Computed values

r2SCANh predicts that a Te-for-Ta substitution in orthorhombic LaTaO4 (doped with 25% tellurium) (remark: doubtful: the cell isn't fully relaxed) has a theoretical widest DOS gap near the Fermi level E_F of 1.757 eV, a theoretical HOMO-LUMO gap of 1.129 eV, a total magnetic moment per cell of 1 μB and a maximum spin magnetic moment on a single atom of 0.187 μB.
r2SCAN meta-GGA predicts that a neutral Si-on-Ge antisite (next to 2 Ge and 2 Sn) in SnGe2Si4 (space group Imm2) (28-atom cell) has a theoretical widest DOS gap near the Fermi level E_F of 0.270 eV and a theoretical HOMO-LUMO gap of 0.270 eV.
M06 predicts that triclinic Mo2RuTe4 (space group P1, triclinic) has a theoretical widest DOS gap near the Fermi level E_F of 1.355 eV and a theoretical HOMO-LUMO gap of 1.355 eV.
r2SCAN+rVV10 predicts that a neutral Cl vacancy (2-fold site) in KMgCl3 (space group P4/mbm) (40-atom cell) has a theoretical widest DOS gap near the Fermi level E_F of 3.967 eV and a theoretical HOMO-LUMO gap of 0.956 eV.
HSE06 hybrid DFT gives a neutral Cu vacancy (site 1 of 2) in Cu2HgBr3I (space group P1) (35-atom cell) a theoretical widest DOS gap near the Fermi level E_F of 1.754 eV and a theoretical HOMO-LUMO gap of 0.000 eV.
DD-r2SCANH gives tetragonal RbLaSiC4N8 (space group I-4, tetragonal) a theoretical widest DOS gap near the Fermi level E_F of 7.084 eV and a theoretical HOMO-LUMO gap of 7.084 eV.
DD-RSH-CAM predicts that an Ir-for-Al substitution in chalcopyrite AgAlS2 (sublattice concentration 1/8) (remark: doubtful) has a theoretical widest DOS gap near the Fermi level E_F of 0.992 eV. Measurements on undoped AgAlS2 (I-42d) find a band gap of 3.13 eV (single crystal, room-temperature gap).
r2SCAN meta-GGA predicts that a Pb-for-Ba substitution in orthorhombic BaZrO3 (space group Imma, orthorhombic) (sublattice concentration 1/8) has a theoretical widest DOS gap near the Fermi level E_F of 3.920 eV and a theoretical HOMO-LUMO gap of 3.920 eV. As measured, undoped BaZrO3 (cubic perovskite, Pm-3m) has a band gap of 5.3 eV.
RS-DDH gives a Li-for-Sc substitution in zircon-type ScVO4 (space group I4_1/amd, tetragonal) (sublattice concentration 1/6) a theoretical widest DOS gap near the Fermi level E_F of 3.168 eV, a theoretical HOMO-LUMO gap of 0.818 eV and a maximum spin magnetic moment on a single atom of 0.430 μB. In experiments on undoped ScVO4 (I41/amd), the optical gap is 3.49 eV (77 K, lowest band of the luminescence excitation spectrum).
r2SCAN+D3(BJ) predicts that an I-for-Cl substitution in hexagonal ordered ZrBr1.5Cl1.5 (space group P-62m, hexagonal) (sublattice concentration 1/9) (remark: doubtful: the cells may differ in a second way, such as a distortion that only some of them made, so their differences needn't come from the stated change) has a theoretical widest DOS gap near the Fermi level E_F of 1.377 eV and a theoretical HOMO-LUMO gap of 0.388 eV.
MGGAC predicts that Hg substituting for Zn (site 1 of 2) in MgZnO2 (space group Pmma) (1 in 8) has a theoretical widest DOS gap near the Fermi level E_F of 2.558 eV and a theoretical HOMO-LUMO gap of 2.558 eV. Experiment gives Mg0.5Zn0.5O (alloy) a band gap of 4.5 eV (film).
HSE06 hybrid DFT predicts that monoclinic MgCu2SiS3Se (space group Cm, monoclinic) has a theoretical widest DOS gap near the Fermi level E_F of 2.682 eV and a theoretical HOMO-LUMO gap of 2.682 eV.
r2SCAN meta-GGA predicts that tetragonal Cu2CdGeSe4 (remark: doubtful) has a theoretical widest DOS gap near the Fermi level E_F of 0.242 eV. Experiment gives it a band gap of 1.2 eV (tetragonal stannite, single crystal, 300 K, optical absorption).
optPBE-vdW gives monoclinic Ga6Al15SiP20 (space group Cm, monoclinic) a theoretical widest DOS gap near the Fermi level E_F of 1.325 eV and a theoretical HOMO-LUMO gap of 0.000 eV.
AM05 predicts that Ba substituting for Ra in Ra2LuSbO6 (space group Fm-3m) (25% Ba) has a theoretical widest DOS gap near the Fermi level E_F of 3.275 eV and a theoretical HOMO-LUMO gap of 3.275 eV.
GW (G0W0 from PBEsol) predicts that a neutral Sc-on-Sb antisite defect (site 2 of 5) in triclinic ScSb5Se3Te6 (space group P1, triclinic) (30-atom simulation cell) has a theoretical widest DOS gap near the Fermi level E_F of 0.959 eV and a theoretical HOMO-LUMO gap of 0.959 eV.
HSE06 hybrid DFT predicts that a neutral Mg-on-In antisite defect (site 2 of 2) in rhombohedral MgIn2SnO6 (space group R3, rhombohedral) (40-atom simulation cell) has a theoretical widest DOS gap near the Fermi level E_F of 3.353 eV, a theoretical HOMO-LUMO gap of 0.000 eV, a total magnetic moment per cell of 1 μB and a maximum spin magnetic moment on a single atom of 0.095 μB.
DD-r2SCANH gives S substituting for O in SrIn2O4 (space group Fd-3m) (1 in 16) a theoretical widest DOS gap near the Fermi level E_F of 3.833 eV and a theoretical HOMO-LUMO gap of 3.833 eV. In experiments on undoped SrIn2O4 (orthorhombic, Pnma), the band gap is 3.67 eV (powder, diffuse reflectance).
HSE06 hybrid DFT gives a Ge-for-As substitution (next to 3 Ga and 1 In) in trigonal ordered In0.25Ga0.75As0.75Sb0.25 (space group P3m1, trigonal) (sublattice concentration 1/12) a theoretical widest DOS gap near the Fermi level E_F of 0.244 eV and a theoretical HOMO-LUMO gap of 0.000 eV.
GW (G0W0 from r2SCAN) predicts that a neutral Ca monovacancy in monoclinic CaTa2O6 (space group C2/m, monoclinic) (36-atom simulation cell) (remark: doubtful) has a theoretical widest DOS gap near the Fermi level E_F of 2.779 eV. Measurements on undoped CaTa2O6 (phase not stated) find a band gap of 4.0 eV.
GW (G0W0 from r2SCAN) predicts that a Te-for-S substitution in monoclinic Li2BaSiSSe3 (space group Cm, monoclinic) (sublattice concentration 1/8) has a theoretical widest DOS gap near the Fermi level E_F of 3.370 eV and a theoretical HOMO-LUMO gap of 3.370 eV.
r2SCAN meta-GGA gives chalcopyrite CuBSe2 a theoretical widest DOS gap near the Fermi level E_F of 1.714 eV and a theoretical HOMO-LUMO gap of 1.714 eV.
HSE06 hybrid DFT gives a Bi-for-Si substitution in monoclinic Cu2SiS3 (space group Cc, monoclinic) (sublattice concentration 1/6) a theoretical widest DOS gap near the Fermi level E_F of 2.168 eV and a theoretical HOMO-LUMO gap of 0.000 eV. In experiments on undoped Cu2SiS3 (Cc), the band gap is 2.56 eV (powder).
RS-DDH gives a Se-for-Te substitution (next to 2 Hg and 2 Zn) in tetragonal ordered Cd0.25Hg0.25Zn0.5Te (space group P-4m2, tetragonal) (doped with 25% selenium) a theoretical widest DOS gap near the Fermi level E_F of 1.059 eV and a theoretical HOMO-LUMO gap of 1.059 eV.